DFT results

When Ni2ZrSb (Pmma) is calculated with r²SCAN, the formation enthalpy is -0.4 eV atom⁻¹.

We ran r²SCAN+rVV10 on Pb2TaF9 (P213) and found that its formation enthalpy is -3.0 eV atom⁻¹.

When Ag12Re4O16Te3Se (R3) is calculated with r²SCAN, the formation enthalpy is -0.9 eV atom⁻¹.

We ran r²SCAN on Na14Cd3Sb4O20 (P1) and found that its formation enthalpy is -1.7 eV atom⁻¹.

When Cr2TiO5 (P-1) is calculated with r²SCAN+U, the formation enthalpy is -2.7 eV atom⁻¹.

In the lab, MoB (I41/amd) shows a formation enthalpy of -103.9 kJ/mol (powder, 298 K). We ran r²SCAN on MoB (I41/amd) and found that its formation enthalpy is -0.5 eV atom⁻¹.

When Nb3MoTe6OF23 (P1) is calculated with r²SCAN+rVV10, the formation enthalpy is -2.6 eV atom⁻¹.

We ran r²SCAN+U on CrSb2O6 (C2/c) and found that its formation enthalpy is -1.9 eV atom⁻¹.

We ran r²SCAN on W5Pt2 (I4/mmm) (spin-unpolarized) and found that its formation enthalpy is -0.1 eV atom⁻¹.

We ran r²SCAN on 4H-SrMnO3 and found that its formation enthalpy is -2.6 eV atom⁻¹.

We ran HSE on Mg5Mn2O8 (Immm) and found that its formation enthalpy is -2.5 eV atom⁻¹.

We ran r²SCAN on CaCd2ZnS4 (Pc) and found that its formation enthalpy is -1.2 eV atom⁻¹.

We ran r²SCAN on Li3CuGa4S8 (P-4) and found that its formation enthalpy is -1.1 eV atom⁻¹.

We ran r²SCAN+D4 on Ta4WSe2 (I4/mmm) and found that its formation enthalpy is -0.4 eV atom⁻¹.

We ran r²SCAN on Co2HfGe (Cmcm) and found that its formation enthalpy is -0.4 eV atom⁻¹.

When CoF2 (P42/mnm) is measured, the formation enthalpy is -672.7 kJ/mol, or -2.324 eV/atom (powder, 298.15 K, solid-state emf). When CoF2 (Fm-3m) is calculated with r²SCAN+U, the formation enthalpy is -2.3 eV atom⁻¹.

We ran r²SCAN+rVV10 on GeSi11C12 (Pm) and found that its formation enthalpy is -0.3 eV atom⁻¹.

We ran r²SCAN on Rh3Si (I4/mcm) and found that its formation enthalpy is -0.5 eV atom⁻¹.

When Hf12Si13 (Pmmn) is calculated with r²SCAN, the formation enthalpy is -0.8 eV atom⁻¹.

We ran r²SCAN+rVV10 on Cu2Cd2Zn5GeS10 (Pmm2) and found that its formation enthalpy is -0.7 eV atom⁻¹.

We ran r²SCAN on Hf2NiGe2PS (P4/nmm) and found that its formation enthalpy is -0.9 eV atom⁻¹.

We ran r²SCAN on Sc12Co2OsSnSi2 (P-6) and found that its formation enthalpy is -0.4 eV atom⁻¹.

When MnPdSb4 (P2/m) is calculated with r²SCAN, the formation enthalpy is -0.2 eV atom⁻¹.

We ran r²SCAN0 on SrPd7BrF15 (R3) and found that its formation enthalpy is -1.9 eV atom⁻¹.

When MgHg(SH)SCl (P21/m) is calculated with HSE06+D3, the formation enthalpy is -0.9 eV atom⁻¹.

When Mn5Fe (Cmmm) is calculated with r²SCAN, the formation enthalpy is 0.0 eV atom⁻¹.

When Ni6RhCu (Fm-3m) is calculated with r²SCAN, the formation enthalpy is 0.0 eV atom⁻¹.

When Hf3N4 (Pnma) is calculated with r²SCAN, the formation enthalpy is -1.9 eV atom⁻¹.

We ran r²SCAN on CaMg2AsP (Pnma) and found that its formation enthalpy is -1.0 eV atom⁻¹.

When BiGaS3 (Pcca) is calculated with r²SCAN+rVV10, the formation enthalpy is -0.5 eV atom⁻¹.

We ran r²SCAN on BaCo3N2 (P-3m1) and found that its formation enthalpy is -0.1 eV atom⁻¹.

We ran r²SCAN on Be2GaGeSiN5 (C222) and found that its formation enthalpy is -1.0 eV atom⁻¹.